{"formula": "TiAl4", "sg": "C2/m", "case": "(100) face, film 10.8 angstroms in thickness", "xc": "DFT (PBE)", "density of electronic states g(E) within roughly 0.2 eV on either side of the Fermi level [states/eV per atom]": 0.550}
{"formula": "GaAl3N4", "sg": "Cm", "case": "(010) face, film 7.8 angstroms in thickness", "xc": "DFT (PBEsol)", "electron affinity χ [eV]": 3.30}
{"formula": "Tl2ZnI3Cl", "sg": "P21", "xc": "DFT (PBE)", "average I nearest-neighbor distance [Å]": 2.643, "average Cl nearest-neighbor distance [Å]": 2.302}
{"formula": "zircon-type HfSiO4", "case": "(110) face, film 9.4 angstroms in thickness", "xc": "PET-MAD-S 1.6 (machine-learned potential)", "surface formation energy [J m-2]": 1.53}
{"formula": "rutile RuO2", "experiment": "formation enthalpy = -72.8 kcal/mol (298 K)", "xc": "SevenNet-0 (machine-learned potential)", "formation energy per atom [eV atom⁻¹]": -1.03}
{"formula": "In", "case": "thin (0001)-oriented layer, thickness ≈ 14 Å, Cu substituted for the outermost In", "xc": "DFT (PBE)", "remark": "doubtful", "density of electronic states g(E) within roughly 0.2 eV on either side of the Fermi level [states/eV per atom]": 0.382}
{"formula": "ScInN2", "sg": "R-3m", "case": "(11-20) face, film 6.6 angstroms in thickness", "xc": "HSEsol", "ionization energy [eV]": 5.02}
{"formula": "LiC6", "sg": "P6/mmm", "case": "neutral O interstitial, 42-atom cell", "xc": "DFT (r2SCAN)", "remark": "doubtful", "density of electronic states g(E) within roughly 0.4 eV on either side of the Fermi level [states/eV per atom]": 0.137}
{"formula": "SnPtS2Se2", "sg": "Pm", "case": "sheet, 2 layers", "xc": "DFT (PBE)", "orientationally averaged effective hole mass (harmonic average) [m_e]": 0.485}
{"formula": "α-WO3", "sg": "P4/ncc", "case": "Nb atom occupying a W lattice site (Nb_W), on 1 of 8 sublattice sites", "xc": "DFT (r2SCAN)", "remark": "doubtful: it includes the strain energy of another functional's geometry", "substitutional energy [eV]": 0.69}
{"formula": "Hf2Ta3NbC6", "sg": "P2/m", "xc": "r2SCAN+rVV10", "density of electronic states g(E) within roughly 0.4 eV on either side of the Fermi level [states/eV per atom]": 0.281}
{"formula": "FePtNi2", "sg": "Pmmm", "xc": "SevenNet-l3i5 (machine-learned potential)", "incompressibility [GPa]": 196}
{"formula": "Hf5ZrN6", "sg": "C2/m", "xc": "DFT (PBE)", "density of electronic states g(E) within roughly 0.4 eV on either side of the Fermi level [states/eV per atom]": 0.288}
{"formula": "marcasite FeTe2", "sg": "Pnnm", "case": "(010) face, film 12.3 angstroms in thickness", "xc": "RPBE", "remark": "doubtful", "density of electronic states g(E) within roughly 0.2 eV on either side of the Fermi level [states/eV per atom]": 0.664}
{"formula": "Co2Cr3FeO8", "sg": "R-3m", "xc": "rigid-ion Morse (force field)", "remark": "not the ground state", "transverse elastic wave velocity in the polycrystal [km s⁻¹]": 3.772, "Debye characteristic temperature from elastic data [K]": 574.8}
{"formula": "AgP2BiSe6", "sg": "R-3", "case": "sheet, 1 layer", "xc": "r2SCAN+rVV10", "energy of cleavage [J m-2]": 0.27}
{"formula": "Sn2Si4C5Ge", "sg": "Cm", "case": "Sb atom occupying a Si lattice site (Sb_Si) (site 1 of 4), on 1 of 12 sublattice sites", "xc": "DFT (PBEsol)", "substitutional energy [eV]": 3.23}
{"formula": "alpha-GeSe", "sg": "Pnma", "case": "freestanding sheet, 1-layer slab", "experiment": "GeSe (Pnma): band gap = 1.26 eV (nanostructure, 4 layers, diffuse reflectance)", "xc": "DFT (PBEsol)", "calculated energy band gap [eV]": 1.10}
{"formula": "Y2C2IBr", "sg": "Cm", "case": "freestanding sheet, 1-layer slab", "xc": "PBE+D3(BJ)", "density of electronic states g(E) within roughly 0.2 eV on either side of the Fermi level [states/eV per atom]": 0.281}
{"formula": "Cs4Te5Se", "sg": "Cm", "xc": "DFT (PBE)", "density [g cm⁻³]": 4.390, "average nearest-neighbor distance [Å]": 3.150, "unit-cell edge length a [Å]": 12.65, "lattice parameter b [Å]": 8.546, "c-axis lattice parameter [Å]": 8.741, "lattice angle β of the conventional cell [°]": 91.50}
{"formula": "FeCoNi", "case": "thin (001)-oriented layer, ~12 Å thick, indexed on the ordered crystal's axes, outermost Fe replaced by Mo", "xc": "BLYP", "density of electronic states g(E) within roughly 0.2 eV on either side of the Fermi level [states/eV per atom]": 1.191, "electron spin polarization in an energy window around E_F [%]": -32.44, "largest atomic spin magnetic moment [μB]": 2.771}
{"formula": "Ge2SeS", "sg": "Pmc21", "xc": "rev-vdW-DF2", "density [g cm⁻³]": 4.795, "average nearest-neighbor distance [Å]": 2.487, "unit-cell edge length a [Å]": 3.786, "lattice parameter b [Å]": 4.352, "c-axis lattice parameter [Å]": 10.77, "average distance from Se to its 3 nearest neighbors [Å]": 2.596}
{"formula": "Ta2Nb2SeS3Te4", "case": "freestanding sheet", "xc": "DFT (PBE)", "density of electronic states g(E) within roughly 0.4 eV on either side of the Fermi level [states/eV per atom]": 0.642, "mixing energy relative to isostructural TaNbSe2Te2 and TaNbS2Te2 sheets [meV per atom]": -1.158}
{"formula": "Ge2SnSiO8", "sg": "P1", "xc": "DFT (PBEsol)", "conduction-band effective mass [m_e]": 0.61}
{"formula": "Mg2TiSnO6", "sg": "R3", "xc": "DFT (PBEsol)", "remark": "doubtful", "orientationally averaged effective hole mass (harmonic average) [m_e]": 1.727}
{"formula": "TaWMo3P5", "sg": "P3m1", "case": "As atom occupying a P lattice site (As_P) (site 4 of 5), on 1 of 20 sublattice sites", "xc": "LAK", "density of electronic states g(E) within roughly 0.4 eV on either side of the Fermi level [states/eV per atom]": 0.374}
{"formula": "Ge3Si3N8", "sg": "Cc", "case": "V substituting for Ge (site 2 of 3), 1 in 6", "xc": "hybrid DFT (HSE06)", "remark": "doubtful", "calculated widest gap in the density of states around E_F [eV]": 2.354, "total magnetization of the cell [μB]": 1}
{"formula": "HfSnS2Se2", "sg": "Pm", "xc": "PET-OMat-S+D3(BJ) (machine-learned potential)", "lowest Γ-point phonon frequency excluding acoustic modes (imaginary reported as negative) [cm⁻¹]": 52.11}
{"formula": "ZrO2", "sg": "Pca21", "case": "(100) face, film 7.9 angstroms in thickness", "xc": "DFT (PBEsol)", "average nearest-neighbor distance [Å]": 2.021, "film thickness (nucleus to nucleus) [Å]": 7.170, "shortest interatomic distance d_min [Å]": 2.015}
{"formula": "SiGeO4", "sg": "I41md", "xc": "HSE06@PBE", "calculated energy band gap [eV]": 5.31}
{"formula": "MgCdZn2Ge2O8", "sg": "Imm2", "xc": "DFT (r2SCAN)", "calculated energy band gap [eV]": 1.80}
{"formula": "β-BaZn2P2", "case": "(100) face, film 5.9 angstroms in thickness", "xc": "r2SCAN+SOC", "electron affinity χ [eV]": 3.54}